DFT results

C2CdHf3 (P63/mmc)
functional: BEEF-vdW
volume: 16 Å³/atom

Sr2RhPtSi2 (P-4m2)
functional: PBEsol+DMFT
largest lasting moment of a d shell in the paramagnet: 0.051 μB
largest instantaneous moment of a d shell: 1.146 μB
mass enhancement of the quasiparticles: 1.015

ordered Mg0.5Hg0.5Se0.25Te0.75 (P3m1)
functional: MACE-MPA-0 (machine-learned potential)
volume: 34 Å³/atom

Ge2NiRuSr (I-4m2)
functional: DFT-r2SCAN
volume: 19 Å³/atom

C3Nb2Ru2 (C2/m), -1% (010) biaxial strain
functional: DFT-PBEsol
density of states within about 0.2 eV of the Fermi level: 0.355 states/eV per atom
energy relative to the unstrained cell: 3.134 meV/atom
mean in-plane stress, positive in tension: -4.086 GPa

Cs2S2Se (Cmc21), [001] axis strained uniaxially by -1%
functional: DFT-HSE06
longest distance from S to its first shell of neighbours: 2.214 Å

ordered Hf3Co2Si1.5Ge1.5 (Amm2)
functional: DFT-HSE06
remark: doubtful: it includes the strain energy of another functional's geometry
formation energy: -0.6 eV/atom

Cu2O4Sn (C2/m)
functional: PBEsol+DMFT
largest lasting moment of a d shell in the paramagnet: 0.888 μB
largest instantaneous moment of a d shell: 0.952 μB

Al5InN6 (P3m1), -3% (0001) biaxial strain, out-of-plane dimension fixed
functional: DFT-r2SCAN
remark: doubtful
energy relative to the unstrained cell: 33.27 meV/atom

Mo2O12Y5 (C2/m)
functional: DFT-PBEsol
density of states within about 0.4 eV of the Fermi level: 0.167 states/eV per atom
spin polarisation near the Fermi level: 24.72 %
largest spin moment on one atom: 0.311 μB

Hf2O8SiTi (Cmm2), -3% (001) biaxial strain
functional: DFT-HSE06
computed band gap: 3.9 eV

Lu3ScSb4 (Pm-3m), +3% uniaxial strain along [111]
functional: DFT (LDA)
volume: 26 Å³/atom

CrPd6Rh (P4/mmm), -2% (110) biaxial strain
functional: DFT-PBEsol
remark: doubtful
density of states within about 0.4 eV of the Fermi level: 1.438 states/eV per atom
largest spin moment on one atom: 2.699 μB
energy relative to the unstrained cell: 8.134 meV/atom
mean in-plane stress, positive in tension: -4.814 GPa

AgCl12Sb2 (P-1)
functional: r²SCAN+D3(BJ)
density: 3.319 g/cm³
mean distance to the nearest neighbour: 2.393 Å
lattice constant a: 6.279 Å
lattice constant b: 6.611 Å
lattice constant c: 10.79 Å
mean distance from the Cl site to its first shell of neighbours: 2.431 Å

GaO5SrTa (C2/c), [010] axis strained uniaxially by +1.5%
functional: DFT-HSE06
computed band gap: 5.2 eV

rock-salt SnP (Fm-3m)
functional: DFT-r2SCAN
remark: without LO-TO splitting
highest zone-center phonon frequency: 116 cm-1

BaCu2Se2 (Pnma), +2.4% (001) biaxial strain, out-of-plane dimension fixed
functional: DFT-r2SCAN
remark: doubtful
energy relative to the unstrained cell: 9.998 meV/atom

AuSbSn (P213)
functional: PET-MAD-S 1.6 (machine-learned potential)
volume: 25 Å³/atom

Co2FeSn (P4/mmm), -0.8% (001) biaxial strain
functional: PBEsol+SOC
net magnetic moment: 1.3 μB/atom
measured: Co2FeSn (Fm-3m): saturation moment per atom 1.295 μB (film, 5 K, magnetometry)

copper germanide (I4/mmm)
functional: DFT-HSE06
computed band gap: 0.0 eV

Mg2ZnGeO4 (C2/m)
functional: HSE06+BSE
median energy of the optical transitions: 6.928 eV

ordered Sb3Te0.5Se1.5 (Pm), +1.2% (100) biaxial strain
functional: DFT-PBEsol
density of states within about 0.2 eV of the Fermi level: 0.418 states/eV per atom
energy relative to the unstrained cell: 1.652 meV/atom
mean in-plane stress, positive in tension: 0.927 GPa

LaSH (P-6m2), at 12 GPa
functional: DFT-r2SCAN
hole mass (harmonic mean over directions): 0.421 m_e

O6Ta3Zr (R-3)
functional: DFT-PBEsol
volume: 14 Å³/atom

CoFe2Pt3 (P2/m)
functional: DFT-PBEsol
volume: 13 Å³/atom

Ag3As2CsRb2 (R-3m), -1.5% (0001) biaxial strain
functional: DFT-PBEsol
volume: 29 Å³/atom

BN4SbSi (R3)
functional: TM
hole mass (harmonic mean over directions): 1.536 m_e

Cu3Rh (I4/mmm)
functional: SevenNet-0 (machine-learned potential)
volume: 13 Å³/atom

ordered Mg0.6Hg0.4Se0.2Te0.8 (R3m), +2% (0001) biaxial strain, out-of-plane dimension fixed
functional: TASK
computed smallest direct gap: 1.069 eV

In2Ga3Al2P7 (R3m), +1.5% uniaxial strain along [1-100]
functional: GFN1-xTB (tight binding)
volume: 23 Å³/atom

Au3Ni4 (C2/m), spins antiparallel between neighbouring (010) planes
functional: AM05
remark: doubtful: it includes the strain energy of another functional's geometry
energy relative to the ferromagnetic start: 9.56 meV per Ni atom

GeY (P63/mmc), starting prototype: NiAs
functional: PET-OMAD-S (machine-learned potential)
energy relative to the Cmcm structure: 399.2 meV/atom